DFT results

## rock-salt NaCl (Fm-3m)
HSE06 results
calculated band gap Eg: 6.44 eV
observed: band gap 8.5 eV (NaCl structure, approximate value)

## santarosaite (CuB₂O₄)
PBEsol results
electronic dielectric constant: 5.23

## Ta₂NiBa₃O₉ (P3̄m1)
PBEsol results
electronic dielectric constant: 5.58

## ErCl3 (C2/m)
B3LYP results
remark: it relaxed far from the starting structure; 4f levels left out
calculated band gap Eg: 7.01 eV

## MgCaSi (Pnma)
r2SCAN+rVV10 results
cohesive energy: 3.46 eV atom⁻¹

## RbPSe₆ (Pca2₁)
HSEsol results
unit-cell parameter a: 11.798 Å
b-axis length: 6.855 Å
lattice constant c: 11.381 Å
observed: a = 11.776, b = 6.858, c = 11.46 Å (293 K, diffraction, on the paper's own axes)

## Ce3Al (P63/mmc)
LAK results
V/N: 30.3 Å^3/atom
observed: volume 29.27 Å³/atom (diffraction)

## hexagonal Mn₅Si₃ (P6₃/mcm)
PBE+D3 results
formation energy per atom: -0.45 eV atom⁻¹
observed: formation enthalpy -48 kcal/mol (D88, 298 K)

## In₂CdS₄ (Fd3̄m)
BLYP results
V/N: 25.3 Å^3/atom
observed: volume 22.48 Å³/atom (diffraction)

## chalcopyrite SnZnAs₂
B3LYP results
bulk modulus B: 52 GPa

## ScNi (Pm-3m)
r2SCAN+rVV10 results
V/N: 15.4 Å^3/atom
observed: volume 15.94 Å³/atom (diffraction)

## Cs₂In₂Te₆O₁₆ (P1̄), with r2SCAN cell and atomic positions
B3LYP results
calculated band gap Eg: 4.76 eV

## BaY2ZnO5 (Pnma)
PBE+D3 results
electronic dielectric constant: 4.55

## tetragonal BaO₂
r²SCAN results
remark: of the electrons alone, at long wavelengths
refr. index: 1.83
birefringence Δn: 0.0692
observed: refractive index 1.775 (at 589 nm, middle principal value)

## rutile ZnF₂ (P4₂/mnm)
optB88-vdW results
remark: without LO-TO splitting
highest optical phonon frequency at Γ: 501 cm^-1
observed: highest zone-centre phonon 522 cm⁻¹ (polarized Raman scattering at room temperature)

## WOF4 (P-1)
B3LYP results
remark: it relaxed far from the starting structure
calculated Eg^dir: 6.77 eV

## RuO₂ (Pa3̄)
revPBE+D3 results
net magnetic moment μ: 0.00 Bohr magnetons per atom

## MgFe2O4 (Imma)
rVV10 results
polycrystalline shear modulus G: 67.3 GPa
Young's modulus (isotropic average): 176 GPa
orientation-averaged Poisson's ratio: 0.309
observed: MgFe2O4 (alloy, Fd-3m): shear modulus 80.1 GPa (ultrasonics at 300 MPa)

## PdH (Fm3̄m)
revPBE results
polycrystalline shear modulus G: 34.7 GPa
Young's modulus (isotropic average): 97.2 GPa
orientation-averaged Poisson's ratio: 0.401
elastic modulus C11: 184 GPa
elastic modulus C12: 153 GPa
elastic modulus C13: 153 GPa

## Ba₄NaSb₃O₁₂ (Im3̄m)
revPBE+D3 results
unit-cell parameter a: 8.339 Å
observed: a = 8.221 Å (cubic)

## α-AlO₂H
r2SCAN+D4 results
V/N: 7.3 Å^3/atom
observed: volume 7.37 Å³/atom (diffraction)

## orthorhombic Ba₂SiO₄ (Pnma)
BLYP results
unit-cell parameter a: 7.634 Å
b-axis length: 5.968 Å
lattice constant c: 10.528 Å
observed: a = 7.507, b = 5.811, c = 10.22 Å (powder XRD, on the paper's own axes)

## Ni2ZrAl (Fm-3m)
rev-vdW-DF2 results
V/N: 14.2 Å^3/atom

## B2 CoTi (Pm3̄m)
r2SCAN+rVV10 results
elastic modulus C33: 284 GPa
elastic modulus C44: 93.2 GPa
elastic modulus C66: 93.2 GPa
observed: C44 68 GPa (rectangular parallelepiped resonance)